Formula	Symmetry	System	Theory	Remark	Atomic volume [Å³/atom]	experiment
rhombohedral PbSi7C3Ge5	R3m, No. 160	-	r2SCAN	-	18.1	-
Sb4GaP3As2	Cm	-	PET-MAD-S 1.6 (machine-learned potential)	-	24.5	-
hexagonal La2O3	P-3m1, No. 164	-	PET-OMAD-S (machine-learned potential)	doubtful: it relaxed to a cell whose proportions differ from the given one's by over 8%	15.8	La2O3 (Ia-3): volume = 18.62 Å³/atom (diffraction)
Co3Cu	P-6m2	-1.6% biaxial strain in the (0001) plane	PBEsol	-	10.4	-
monoclinic C2H8N4O3	P21/c, No. 14	at 1.5 GPa	r²SCAN+D3(BJ)	-	7.8	C2H8N4O3 (P21/c) at ambient pressure: volume = 8.65 Å³/atom (293 K, diffraction)
Lu2Pt5Si2	P4/mmm	-	rev-vdW-DF2	-	16.7	-
orthorhombic Cd8SSe2Te5	Pmm2, No. 25	-	PBEsol	-	31.4	-
monoclinic Ta3NbO10	Cm, No. 8	at 4 GPa	PBEsol	-	13.6	-
rhombohedral SrMgSSe	R3m, No. 160	-	r2SCAN	-	23.8	-
trigonal In5GaSb6	P3m1, No. 156	at 6 GPa	PET-OMAD-S+D3(BJ) (machine-learned potential)	-	29.3	-
tetragonal Ta6AgAu	P4/mmm, No. 123	-	PET-OMAD-S (machine-learned potential)	-	17.4	-
tetragonal HfOSe	P4/nmm, No. 129	-	HSE06	-	14.4	-